Calculated properties

Calculations on epsilon-FeSi (P213) with r²SCAN+D4 yield an average volume per atom of 11 Å3/atom.
Calculations on Aurivillius-phase SrBi2Nb2O9 (Cmc2_1) with revPBE+D3 (remark: without LO-TO splitting) yield an ω_max(Γ) of 864 1/cm.
In experiments on HoN (Fm-3m), the formation enthalpy is -356 kJ/mol (rock salt). Calculations on HoN (Fm-3m) with HSEsol yield a heat of formation of -2.0 eV/atom.
When Sr (Fm-3m) is measured, the bulk modulus is 11.61 GPa. Calculations on face-centered cubic Sr with HSE06+D3 yield a bulk modulus K of 12 GPa.
In the lab, ZnAs (Pbca) shows a = 5.673, b = 7.275, c = 7.557 Å (300 K, diffraction, on the paper's own axes). Calculations on orthorhombic ZnAs with PBE+D3 yield a cell parameter a of 5.648 Å, a b of 7.221 Å and a unit-cell parameter c of 7.509 Å.
Experimentally, C4 Cd1 K2 N4 (Fd-3m) has a volume of 24.06 Å³/atom (diffraction). Calculations on C4 Cd1 K2 N4 (Fd-3m) with r²SCAN+D3 yield an average volume per atom of 24 Å3/atom.
When Cd1 Ge2 O1 S6 Sr2 (P-421m) is measured, the band gap is 2.95 eV (tetragonal). With PBE0, we obtain for Cd1 Ge2 O1 S6 Sr2 (P-42_1m) a theoretical smallest direct gap of 4.37 eV.
Calculations on rhodochrosite (MnCO3) with BLYP (remark: in its own antiferromagnetic order) yield a magnetic moment of 0.0 μB/atom.
Calculations on Cl4 Ti1 (P2_1/c) with LDA yield a heat of formation of -1.7 eV/atom.
With HSE06, corrected for spin-orbit coupling, we obtain for Ba2BiInSe5 (Cmc21) a heat of formation of -1.3 eV/atom.
As measured, Cr2O3 (R-3c) has an electronic permittivity of 6.5 (square of refractive index). With LDA, we obtain for α-Cr2O3 an electronic dielectric constant of 16.1.
As measured, Cu3 K1 S2 (C2/m) has a = 14.773, b = 3.946, c = 8.182 Å (single crystal, X-ray diffraction, on the paper's own axes). With r²SCAN-L, we obtain for Cu3 K1 S2 (C2/m) a cell parameter a of 14.559 Å, a b of 3.890 Å, a unit-cell parameter c of 8.262 Å and a unit-cell angle β of 113.50 °.
Measurements on Mo (Im-3m) find a bulk modulus of 272.5 GPa (bcc). Calculations on Mo (Im-3m) with revPBE+D3 yield a bulk modulus K of 286 GPa.
In the lab, NaCl (Fm-3m) shows a bulk modulus of 25.2 GPa (halite). With PBE+D3, we obtain for rocksalt NaCl a bulk modulus K of 28 GPa.
With G0W0@r²SCAN, plus r²SCAN's shift by spin-orbit coupling, we obtain for As1 I1 Se1 (P2_1/c) (on the r2SCAN+rVV10 structure) a theoretical energy band gap of 2.2 eV.
Experiment gives Pb1 Se2 Ta1 (P-6m2) a volume of 23.96 Å³/atom (diffraction). With RPBE, we obtain for Pb1 Se2 Ta1 (P-6m2) an average volume per atom of 26 Å3/atom.
In experiments on VCl3 (R-3), the volume is 22.62 Å³/atom (diffraction). With BLYP, we obtain for VCl3 (R-3) (remark: it relaxed far from the starting structure) an average volume per atom of 47 Å3/atom.
Calculations on 1T-TiSe2 with PBE+D3 (remark: the same as without the splitting, since it is a metal in PBE+D3) yield an ω_max(Γ) with LO-TO splitting of 311 1/cm.
In experiments on Dy (P63/mmc), the shear modulus is 25.5 GPa (polycrystal, 298 K), the Young's modulus is 61.4 GPa (CRC handbook value), the Poisson's ratio is 0.247 (hcp, 300 K), the C11 is 73 GPa (α, hcp, 300 K), the C12 is 26.16 GPa (hexagonal, single crystal, 298 K) and the C13 is 21.8 GPa (hexagonal, single crystal, 298 K). With r2SCAN, we obtain for α-Dy an isotropic modulus of rigidity of 29.4 GPa, an effective isotropic Young modulus Y of 71.5 GPa, an isotropic Poisson's ratio of 0.218, an elastic stiffness constant C11 of 84.6 GPa, an elastic stiffness constant C12 of 28.8 GPa and an elastic stiffness constant C13 of 17.0 GPa.
Measurements on Li4GeS4 (Pnma) find a band gap of 4.13 eV (orthorhombic). Calculations on thio-LISICON Li4GeS4 (on the r2SCAN structure) with r²SCAN with independent particles and HSE06's gap, where absorption reaches 1 per μm (remark: by direct transitions alone, 0.29 eV above the indirect gap) yield a theoretical optical gap of 3.93 eV.
As measured, As (R-3m) has a volume of 21.33 Å³/atom (78 K, diffraction). With BLYP, we obtain for gray As (R-3m) (remark: it relaxed far from the starting structure) an average volume per atom of 60 Å3/atom.
In the lab, LaOs2 (P63/mmc) shows a = 5.419, c = 9.083 Å (MgZn2 type (C14)). Calculations on C14 LaOs2 with vdW-DF-cx yield a cell parameter a of 5.325 Å and a unit-cell parameter c of 9.177 Å.
With LC-ωPBE, we obtain for I5 Nb1 (P-1) (on the r2SCAN+rVV10 structure) a theoretical smallest direct gap of 5.72 eV.
Experimentally, Cr1 Sb2 (I4/mcm) has a saturation moment per atom of 0.4 μB (saturation moment). With r²SCAN0, we obtain for Cr1 Sb2 (Pnnm) (remark: in its own antiferromagnetic order) a magnetic moment of 0.0 μB/atom.
When W10O29 (P2/m) is measured, the formation enthalpy is -16200 kJ/mol for W20O58, or -2.15 eV/atom (monoclinic). With PET-OMATPES (a learned potential that was trained on r²SCAN), at its own relaxed structure and not DFT's, we obtain for Magnéli phase W10O29 a heat of formation of -2.2 eV/atom.
Experimentally, Cr2 Ni1 O4 (Fd-3m) has a saturation moment per atom of 0.043 μB (spinel). Calculations on Cr2 Ni1 O4 (Fd-3m) with HSE06 (remark: in its own antiferromagnetic order) yield a magnetic moment of 0.0 μB/atom.
Calculations on Mn2 Ta1 (P6_3/mmc) with RPBE yield a spin moment per Ta atom of 0.05 μ_B and a spin moment per Mn atom of 1.14 μ_B.
In the lab, Li2SO4·H2O (P21) shows a = 5.448, b = 4.834, c = 8.141 Å (single crystal, 90 K, single-crystal X-ray diffraction, on the paper's own axes). Calculations on Li2SO4·H2O (P2_1) with SCAN yield a cell parameter a of 5.441 Å, a b of 4.797 Å, a unit-cell parameter c of 8.101 Å and a unit-cell angle β of 106.85 °.
In experiments on Cu2 Se4 Sn1 Zn1 (I-42m), a = 5.688, c = 11.341 Å (stannite, 300 K). With rev-vdW-DF2, we obtain for Cu2 Se4 Sn1 Zn1 (I-42m) a cell parameter a of 5.727 Å and a unit-cell parameter c of 11.465 Å.
With PBE, we obtain for tetragonal BiOI (P4/nmm) an ω_max(Γ) with LO-TO splitting of 464 1/cm.
Measurements on O6 Sb2 Zn1 (P42/mnm) find an optical gap of 3.38 eV (the weak onset of a forbidden direct transition, at an unstated temperature, from a Tauc plot, on a single crystal). Calculations on O6 Sb2 Zn1 (P4_2/mnm) with HSEsol yield a theoretical smallest direct gap of 3.02 eV.
In experiments on CoSe2 (Pa-3), a = 5.857 Å (pyrite). Calculations on cubic CoSe2 (Pa-3) with BLYP yield a cell parameter a of 6.025 Å.